Computed values

Crystal & Space group & System & Theory & Remark & Result & observed \\
\hline
LaAlGe & I41md & (110) surface, 6.2 Å film & PBE & - & average nearest-neighbor distance ⟨d$_{NN}$⟩ 2.696 angstrom; separation of the film's two opposite outermost atomic planes 4.477 angstrom; minimum atomic pair distance r$_{min}$ 2.473 angstrom & - \\
tetragonal HfO$_{2}$(100) surface & - & 10.8 Å slab & HSE06 & doubtful: the cells may differ in a second way, such as a distortion that only some of them made, so their differences needn't come from the stated change & theoretical E$_{g}$^dir 5.484 eV & bulk HfO2 (monoclinic, P21/c): smallest direct gap 5.61 eV (powder, 300 K, diffuse reflectance) \\
ferroelectric LiNbO3 & R3c & (11-20) surface, 5.1 Å film & PBEsol & doubtful: it includes the strain energy of another functional's geometry & surface energy 1.00 J/m² & - \\
Bi2 Ni1 Pd1(11-20) surface & P-3m1 & 6.3 Å slab & PBE & - & DOS near E$_{F}$ (about ±0.2 eV) 0.842 states/eV per atom & - \\
Fe6 Li1 Si4 & R-3m & - & PBEsol & - & cell volume per atom 11.6 Å³ per atom & - \\
Pb3SSeTe & I4mm & (100) surface, 4.4 Å film & PBE & - & IP 4.83 eV & - \\
Au1 Rb1 Se1 & Cmcm & $\mathrm{v_{Rb}}^{0}$, +1.5% biaxial (001) strain, 24-atom supercell, elemental reference states & SevenNet-0 (machine-learned potential) & doubtful: it relaxed to a cell whose proportions differ from the given one's by over 8% & defect formation enthalpy ΔH$_{f}$ 1.83 eV & - \\
AlGa3N4 & Cm & (010) surface, 4.8 Å film & HSE06@PBE & - & IP 6.37 eV & - \\
ordered Ga$_{0.5}$Al$_{0.5}$P$_{0.5}$Sb$_{0.5}$ & R3m & $\mathrm{Se_{P}}$, 1 out of 7 & PET-MAD-S 1.6 (machine-learned potential) & - & substitution energy E$_{sub}$ -0.14 eV & - \\
PbSnSe2 & P4/nmm & (100) surface, 8.7 Å film & HSE06 & - & IP 4.80 eV & - \\
C1 N2 Nb2 W1 & P3m1 & $\mathrm{P_{C}}$, 1 out of 4 & PBEsol & - & DOS near E$_{F}$ (about ±0.4 eV) 0.158 states/eV per atom & - \\
C2 Cr1 Ti1 & R-3m & - & PBE & - & DOS near E$_{F}$ (about ±0.2 eV) 0.468 states/eV per atom; mean Fermi velocity ⟨v$_{F}$⟩ 2.944 10⁵ m/s & - \\
Mo1 N2 Ti1 & P-6m2 & $\mathrm{v_{Ti}}^{0}$, 36-atom supercell & PBE & - & DOS near E$_{F}$ (about ±0.4 eV) 0.317 states/eV per atom & - \\
S1 Se1 Zr1 & P-3m1 & sheet, 3L & LDA (VWN) & - & theoretical VBM–CBM gap 0.39 eV & S1 Se1 Zr1 (P-3m1): band gap 1.46 eV (single crystal, n-type, approximate) \\
Ir1 O4 Ti1 & - & (100) film, ~10 Å thick ({110} of the parent tetragonal lattice), outermost O replaced by S & PBEsol & - & average nearest-neighbor distance ⟨d$_{NN}$⟩ 1.997 angstrom; separation of the outermost nuclei along the surface normal 10.07 angstrom; distance from a substituted site to the nearest host atom in the film 2.387 angstrom & - \\
Ba1 Mn2 Sb2 & I4/mmm & $\mathrm{La_{Ba}}$, 1 out of 5 & PBE & - & theoretical energy gap between occupied and unoccupied states 0.000 eV & - \\
ordered InTe$_{0.5}$Se$_{0.5}$ & Cm & - & PBE+D3(BJ) & - & average interlayer distance d 8.566 angstrom & - \\
Bi2 Si1 Zn1 & R3m & - & PBE & - & formation energy from the elements 0.25 eV per atom & - \\
Cl2 Mn1 & C2/m & $\mathrm{Se_{Cl}}$, 1 out of 24 & r2SCAN+rVV10 & - & total magnetization of the cell 1 μB; maximum atom-resolved spin moment 4.449 μB & - \\
Al1 In2 P3 & Cc & - & PBEsol+D3(BJ) & doubtful: it includes the strain energy of another functional's geometry & formation energy from the elements -0.27 eV per atom & - \\
HfFeSi & Pnma & (010) surface, 5.9 Å film & PBE & doubtful: it includes the strain energy of another functional's geometry & surface energy 2.71 J/m² & - \\
AlZr & P-6m2 & (11-20) surface, 10.8 Å film & r²SCAN & - & vacuum work function 3.14 eV & - \\
ordered Cs$_{0.5}$Rb$_{0.5}$CdBr$_{3}$ & Fm-3m & - & PBEsol & doubtful & m$_{h}$* (harmonic average over directions) 0.469 m0 & - \\
Cd6 S3 Se2 Te1 & P31m & - & PET-OMat-S+D3(BJ) (machine-learned potential) & - & formation energy from the elements -0.57 eV per atom & - \\
B1 AgCl(001) surface & - & 14.0 Å slab & LDA & - & IP 5.82 eV & AgCl (Fm-3m): ionisation energy 6 eV (photoemission threshold) \\
Hf1 O4 Sn1 & I4$_{1}$/amd & - & AM05 & doubtful: it includes the strain energy of another functional's geometry & formation energy from the elements -2.33 eV per atom & - \\
Li1 Sb1 Te2(11-20) surface & R-3m & 8.5 Å slab & MS2 & doubtful: it includes the strain energy of another functional's geometry & surface energy 0.28 J/m² & - \\
Ni2 Si1 & Fm-3m & $\mathrm{Si_{i}}^{0}$, 24-atom supercell & r²SCAN & - & DOS near E$_{F}$ (about ±0.4 eV) 0.566 states/eV per atom & - \\
ordered Si$_{0.5}$Ge$_{0.5}$ & P2$_{1}$ & $\mathrm{H_{i}}^{0}$, 32-atom supercell & PBE & doubtful & total magnetization of the cell 0.106 μB; maximum atom-resolved spin moment 0.004 μB & - \\
rhombohedral SbI$_{3}$ & - & - & r2SCAN+D3(BJ) & - & cell volume per atom 41.6 Å³ per atom & volume 42.20 Å³/atom (diffraction) \\
ilmenite-type LiTaO$_{3}$ & - & $\mathrm{Li_{i}}^{0}$, 40-atom supercell & mBJ & - & total magnetization of the cell 1 μB; maximum atom-resolved spin moment 0.300 μB & - \\
C1 N1 Nb1 Ta1 & R3m & $\mathrm{Ta_{Nb}}^{0}$, 28-atom supercell & PBE & - & average outward displacement of the defect's nearest neighbors -0.021 angstrom; largest host-atom relaxation distance 0.025 angstrom & - \\